At the GGA-PBEsol level, hexagonal cesium cadmium bromide (+1.8% [112̄0]/[11̄00] shear strain) shows an energy relative to the unstrained cell of 0.299 meV/atom and a shear stress of 0.152 GPa.
According to PBE+D3(BJ), tetragonal tin monoxide has a volume of 17.4 Å³/atom. As measured, SnO (P4/nmm) has a volume of 18.13 Å³/atom (296 K, diffraction).
At the r²SCAN level, HfTi₃Si₈ (C222) (remark: doubtful: it includes the strain energy of another functional's geometry) shows an energy of formation of -0.49 eV/atom.
According to LDA, SrMgO₂ (R3̄m) has an elastic constant C33 of 260.6 GPa, an elastic constant C44 of 79.98 GPa, a Poisson's ratio (Hill average) of 0.278, a longitudinal speed of sound in a polycrystal of 6.669 km/s, a transverse speed of sound in a polycrystal of 3.700 km/s and an elastic Debye temperature of 528.1 K.
At the PW91 level, KCuI3 (P63/mmc) shows a density of states within about 0.2 eV of the Fermi level of 0.654 states/eV per atom.
According to GGA-PBE, ScYN₂ (P3m1) has a mean electronic relative permittivity of 7.071, a long-wavelength refractive index (mean over directions) of 2.659 and a lowest optical phonon at the zone centre (negative if imaginary) of 218.8 cm⁻¹.
According to GGA-PBEsol, Ta₃NbV₂N₆ (P321) ((0001)-plane biaxial strain: +1.6%) has a volume of 10.8 Å³/atom.
According to LDA, tungsten trisulfide (Pm3̄m) (3 GPa) has a density of states within about 0.4 eV of the Fermi level of 0.590 states/eV per atom.
At the PET-MAD-S 1.6 (machine-learned potential) level, CsBa (C2/m) (uniaxial strain ε = +1% along [010]) shows a volume of 86.1 Å³/atom.
At the GGA-PBE level, CaCdPCl (Pmm2) shows a shear modulus (Hill average) of 22.02 GPa, a Young's modulus (Hill average) of 55.82 GPa, a Poisson's ratio (Hill average) of 0.268, a longitudinal speed of sound in a polycrystal of 4.309 km/s, a transverse speed of sound in a polycrystal of 2.427 km/s and an elastic Debye temperature of 277.5 K.
According to GGA-PBEsol, SnSiGe₂ (P4̄m2) (remark: without LO-TO splitting) has a top optical phonon of 366 cm-1.
At the EAM (force field) level, Co₃Ag (Imm2) shows a volume of 12.8 Å³/atom.
According to SevenNet-l3i5 (machine-learned potential), CrMnS₂ (P4/mmm) (remark: without LO-TO splitting) has a top optical phonon of 248 cm-1.
According to GGA-PBE, a two-dimensional structure of chromium disulfide has a work function of 5.91 eV.
At the revPBE level, GaSc₂BBi₄ (P3m1) (remark: doubtful) shows a density of states within about 0.2 eV of the Fermi level of 0.131 states/eV per atom.
At the revPBE level, RuPt₃GeSi₃ (Pm) (remark: doubtful: it includes the strain energy of another functional's geometry) shows an energy of formation of -0.56 eV/atom.
At the GGA-PBE level, Ti₆Mn₆B (Fd3̄m) shows a net moment of 0.30 μB/atom.
At the GFN1-xTB (tight binding) level, HfTi₃O₈ (Cm) ((001)-plane biaxial strain: -2.4%) (remark: doubtful) shows a hole mass (harmonic mean over directions) of 3.639 m_e.
At the EAM (force field) level, L10 NiCu ((100)-plane biaxial strain: +3%) (remark: without LO-TO splitting) shows a top optical phonon of 246 cm-1.
At the GGA-PBE level, MgCdZn₄O₆ (Cm) (uniaxial ε_[010] = -2.4%, ε_⊥ = 0) shows a hole mass (harmonic mean over directions) of 0.501 m_e, an energy relative to the unstrained cell of 4.299 meV/atom and a uniaxial stress, positive in tension of -4.236 GPa.
According to GFN1-xTB (tight binding), SnGe (P6₃/mmc) has an energy relative to the R-3m structure of -219.6 meV/atom.
At the GGA-PBEsol level, SnGeCSe (R3m) shows a calculated band gap of 0.00 eV.
According to GGA-PBE, hcp platinum (P6₃/mmc) (remark: without LO-TO splitting) has a top optical phonon of 170 cm-1.
According to PET-MAD-S 1.6 (machine-learned potential), VWN (Cm) has a bulk modulus of 287 GPa.
At the GGA-PBE level, Ba2TiSnO6 (Pmm2) shows a longest distance from Ti to its first shell of neighbours of 2.057 Å.
At the PET-OMat-S (machine-learned potential) level, MnNiF₄ (Cmmm) shows a lowest optical phonon at the zone centre (negative if imaginary) of 55.79 cm⁻¹.
According to LDA, graphite (C) (P63/mmc) (+1% biaxial strain in the (0001) plane) has an energy relative to the unstrained cell of 6.835 meV/atom and a mean in-plane stress, positive in tension of 12.33 GPa.
According to MACE-MPA-0 (machine-learned potential), IrPtGeSi (Pm) has an energy of formation of -0.55 eV/atom.
According to r²SCAN, Ga₅ScN₆ (R3) (in the Ga₅AlN₆ lattice) has a hole mass (harmonic mean over directions) of 0.632 m_e.
At the GGA-PBEsol level, a two-dimensional structure of Sn₂Cd₂P₂IBr (in the Sn₂Ge₂P₂IBr lattice) shows a mean distance to the nearest neighbour of 2.640 Å, a height between the outermost atoms of 10.10 Å and a mean distance from the Cd site to its 3 nearest neighbours of 2.510 Å.
At the LDA level, NiAl₂ (P3̄m1) (remark: doubtful) shows a mean Fermi velocity of 5.807 10⁵ m/s.
According to PBE+D3, bismuth telluride (R3̄m) has a lowest optical phonon at the zone centre (negative if imaginary) of 40.28 cm⁻¹.